1. RbCaF₃ (rubidium calcium fluoride) (#221): BEEF-vdW bulk elastic modulus 45 GPa [measured: bulk modulus 50.33 GPa (perovskite, 298 K, adiabatic, ultrasonic pulse)]
2. Pb₃Bi₂S₆ (#63): vdW-DF-cx orientation-averaged shear modulus G 20.3 GPa, E_iso 54.4 GPa, ν_iso 0.338, stiffness matrix element C11 97.3 GPa, stiffness matrix element C12 43.8 GPa, stiffness matrix element C13 34.1 GPa
3. Ba₂BiInS₅ (#36), on the r2SCAN+rVV10 structure: G0W0@HSE06 computed E_gap 2.8 eV [measured: band gap 1.55 eV (UV-vis-NIR optical absorption)]
4. cubic rubidium hexaiodotellurate: HSE06, corrected for spin-orbit coupling computed E_gap 1.7 eV [measured: Rb2TeI6 (P4/mnc): optical gap 1.46 eV (300 K, diffuse reflectance)]
5. CeSn3 (Pm-3m): r²SCAN0 magnetic moment per atom 0.3 μ_B/atom
6. barite-type potassium chlorate(VII): revPBE+D3 formation energy from the elements -0.7 eV/atom [measured: formation enthalpy -433.5 kJ/mol (orthorhombic, 298 K)]
7. L12 ScPt₃: r2SCAN formation energy from the elements -1.1 eV/atom [measured: formation enthalpy -380 kJ/mol]
8. B2 nickel titanium (#221): vdW-DF3-opt2 spin magnetic moment μ_S on the titanium atom 0.00 Bohr magnetons, spin magnetic moment μ_S on the nickel atom 0.00 Bohr magnetons
9. strontiofluorite (strontium fluoride): PET-OMAD, harmonic, on a structure that the potential relaxed and DFT didn't (remark: without LO-TO splitting) highest optical phonon frequency at Γ 280 cm⁻¹ [measured: highest zone-centre phonon 383 cm⁻¹ (fluorite, 300 K)]
10. Tl₃TaS₄ (#217), on the r2SCAN+rVV10 structure: PBE0 computed E_gap 3.9 eV [measured: band gap 2.6 eV]
11. hexagonal close-packed osmium: r²SCAN+rVV10 bulk elastic modulus 442 GPa [measured: bulk modulus 418 GPa (hcp)]
12. AgPd(IO3)3 (P-1): vdW-DF3-opt2 computed direct gap E_g^dir 1.59 eV